MoWIr4Al2 (space group P4/mmm) / PET-OMat-S (machine-learned potential) / wavenumber of the lowest-lying optical phonon at the Brillouin zone centre (negative if imaginary): 107.0 cm^-1
NpSe (space group Pm-3m, cubic) / DFT-r2SCAN / formation energy per atom: -1.5 eV atom⁻¹
MnCo (space group Pm-3m, cubic), +4.5% strain applied along the [001] axis / PBEsol+SOC / total magnetic moment per atom: 2.0 Bohr magnetons per atom
ordered GaTe0.5Se0.5 (space group P63mc, hexagonal), +1.6% (0001) biaxial strain, out-of-plane dimension fixed / TASK / computed band gap: 1.4 eV; vs lab value: GaTe0.5Se0.5 (alloy, monoclinic, C2/m): band gap = 1.8 eV (nanostructure, photoluminescence)
ordered Cd0.4Zn0.6Se0.6Te0.4 (space group R3m, rhombohedral) / Stillinger-Weber (force field) / mean atomic volume: 27 Å³ per atom
AlO (space group Imm2, orthorhombic), biaxially strained by -3% in the (010) plane / LAK (remark: doubtful) / reciprocal of the direction-averaged inverse hole effective mass: 1.292 m_e
Ti2NbPt (space group Ama2, orthorhombic) / MACE-MPA-0 (machine-learned potential) / K0: 195 GPa
C2H8BrN (space group C2/m, monoclinic) / N12 (remark: doubtful: it includes the strain energy of another functional's geometry) / formation energy per atom: -0.3 eV atom⁻¹
SrGe2P2 (space group R-3m, rhombohedral), -1.5% strain applied along the [0001] axis / r2SCAN+rVV10 / mean atomic volume: 22 Å³ per atom
FePTe (space group P21/c, monoclinic) / HSEsol / computed min. direct gap: 1.879 eV
Pb2Cd2SnSe5 (space group P-1, triclinic), P = 3 GPa / DFT-r2SCAN / reciprocal of the direction-averaged inverse hole effective mass: 0.335 m_e
Ba3SrTaNbO9 (space group P3m1), +3% biaxial strain in the (0001) plane / GW (G₀W₀@HSE06) / computed min. direct gap: 5.107 eV
Na2TlCl5 (space group I4mm, tetragonal) / DFT-r2SCAN / formation energy per atom: -1.4 eV atom⁻¹
Lu2SiSe (space group R-3m) / HISS / stiffness matrix element C33: 136.0 GPa / stiffness matrix element C44: 61.14 GPa / Hill-averaged Poisson ratio: 0.207 / polycrystalline longitudinal elastic wave velocity vl: 4.171 km s⁻¹ / transverse elastic wave velocity in the polycrystal: 2.536 km s⁻¹ / θD^el: 291.7 K
Mg2Cd4Se5S (space group P1) / DFT (LDA) (remark: doubtful: it includes the strain energy of another functional's geometry) / formation energy per atom: -0.8 eV atom⁻¹
Co2Ge (space group Pnma, orthorhombic), -1.6% strain applied along the [010] axis / DFT-PBEsol / total magnetic moment per atom: 0.3 Bohr magnetons per atom